PBE+D3(BJ) run on PtSTe (space group P3m1) (remark: doubtful) finished: near-Fermi-level density of states (DOS, window half-width ≈ 0.4 eV) = 0.278 states/eV per atom
DFT-LDA run on Sb2Ge2Se5 (space group P-3m1) finished: mean atomic volume = 23.6 Å³ per atom
DFT (PBE) run on rock-salt barium monotelluride, (110) surface plane, 19.7 Å thick film finished: conduction band minimum below the vacuum level = 2.69 eV [experiment: BaTe (cubic, Fm-3m): electron affinity = 1.43 eV (298 K)]
DFT (PBEsol) run on CoAgSn₂ intermetallic (space group Pmn2₁), (100) surface plane, 7.8 Å thick film finished: work function = 4.11 eV
DFT (PBE) run on 2H-gold, (101̄0) surface plane, 5.0 Å thick film finished: work function = 5.53 eV [experiment: Au (phase not stated): work function = 5.1 eV (clean surface in vacuum)]
r2SCAN meta-GGA run on Cd₃SeTe₂ (space group Cm) finished: mean separation ⟨d⟩ between selenium and its 4 closest neighbors = 2.697 angstrom
PET-OMAD-S (machine-learned potential) run on 4H-Ag (space group P63/mmc), (0001) surface, 11.7 Å film finished: E_surf = 0.97 J/m² [experiment: Ag (Fm-3m): mean surface energy = 1.14 J/m²]
HSEsol run on gallium aluminum arsenide (GaAlAs₂) (space group P1) finished: calculated largest energy gap near the Fermi level = 1.828 eV, calculated HOMO-LUMO energy gap ΔE_HL = 1.828 eV
DFT (PBEsol) run on scandium bismuth oxide (ScBiO₃) (space group R3c) (remark: doubtful: it includes the strain energy of another functional's geometry) finished: ΔH_f = -2.41 eV atom⁻¹
DFT-LDA run on C (carbon) (space group R3̄m), 2D sheet, thickness of 2 layers finished: conduction band minimum below the vacuum level = 4.64 eV [experiment: C (graphene, P6/mmm): electron affinity = 4.57 eV (monolayer graphene, nominal value)]
HSE06 hybrid DFT run on galena (lead monosulfide), (001) surface plane, 17.7 Å thick film finished: calculated minimum direct band gap = 1.489 eV [experiment: bulk PbS (rocksalt, Fm-3m): smallest direct gap = 0.41 eV (300 K, direct)]
DFT (PBEsol) run on LaAgOS (lanthanum silver oxysulfide) (space group P4/nmm) finished: mean atomic volume = 18.0 Å³ per atom [experiment: volume = 18.74 Å³/atom (diffraction)]
DFT (PBEsol) run on AgPbSn intermetallic (space group Fmmm), (110) surface plane, 9.9 Å thick film finished: avg. NN distance r_NN = 2.903 angstrom, film thickness (nucleus to nucleus) = 9.027 angstrom, smallest interatomic separation = 2.813 angstrom
PET-MAD-S 1.6 (machine-learned potential) run on W₂GeSi₃ (space group Amm2), (010) surface plane, 6.9 Å thick film finished: E_surf = 2.04 J/m²
DFT (PBEsol) run on BiSbSe₃, neutral selenium vacancy defect (next to 3 Bi and 3 Sb) in a sheet, supercell of 35 atoms finished: conduction band minimum below the vacuum level = 4.55 eV
DFT-LDA run on Y₃Ag₂ intermetallic, (100)-oriented film, ≈8 Å thick, Ag → Li substitution at the outermost Ag sites finished: near-Fermi-level density of states (DOS, window half-width ≈ 0.2 eV) = 1.361 states/eV per atom
PW91 run on Co (cobalt metal), (0001)-oriented film, ≈12 Å thick, Co → Pd substitution at the outermost Co sites finished: work function = 5.05 eV
rSCAN run on K₄HfCS₆ (space group Imm2), (010) surface plane, 17.0 Å thick film (remark: doubtful: it includes the strain energy of another functional's geometry) finished: E_surf = 0.25 J/m²
PBE+D3(BJ) run on sodium gallium selenide (NaGaSe₂) (space group I4/mcm), (101) surface plane, 4.9 Å thick film finished: calculated minimum direct band gap = 1.954 eV
DFT (PBEsol) run on cadmium zirconium nitride (CdZrN₂) (space group R3̄m) finished: m_e* = 0.86 m₀
rev-vdW-DF2 run on TaInPI (space group P3m1) finished: a-axis lattice constant = 3.500 angstrom, length of lattice vector c = 9.839 angstrom, D_calc = 7.216 g/cm^3, avg. NN distance r_NN = 2.617 angstrom, mean interlayer d-spacing = 9.839 angstrom
rev-vdW-DF2 run on tin platinum selenide (SnPtSe₄) (space group P3̄m1), chromium substitutional on tin, substituted fraction x = 1/4 finished: near-Fermi-level density of states (DOS, window half-width ≈ 0.4 eV) = 0.238 states/eV per atom, spin polarisation in the vicinity of the Fermi level = -9.03 %, net spin magnetization integrated over the cell = 2.785 μ_B, maximum atom-resolved spin moment = 2.693 μ_B
PBE+rVV10L run on TaMoN2 (space group P-3m1), (10-10) surface, 10.0 Å film (remark: doubtful: it includes the strain energy of another functional's geometry) finished: E_surf = 2.36 J/m²
HSE06@PBE run on Al₄SiO₈ (space group C2/m), neutral oxygen vacancy defect (next to 3 Al), supercell of 26 atoms finished: calculated largest energy gap near the Fermi level = 4.846 eV, calculated HOMO-LUMO energy gap ΔE_HL = 4.846 eV [experiment: undoped Al4SiO8 (mullite, Pbam): band gap = 7.7 eV (single crystal, 2:1-mullite)]